* FeTbSi2 in P2_1/m: DFT (r2SCAN) modulus of elasticity in shear 76 GPa, modulus of elasticity in tension 183 GPa
* Ca7SiN6 in Pbcn: TASK calculated band gap 3.54 eV
* ordered Zr0.75Ti0.25O2 in P-1: hybrid DFT (HSE06) calculated band gap 4.78 eV
* cryolite-type CrNa3F6: r²SCAN+rVV10 V/N 11.9 Å³/atom; vs expt.: volume = 12.39 Å³/atom (diffraction)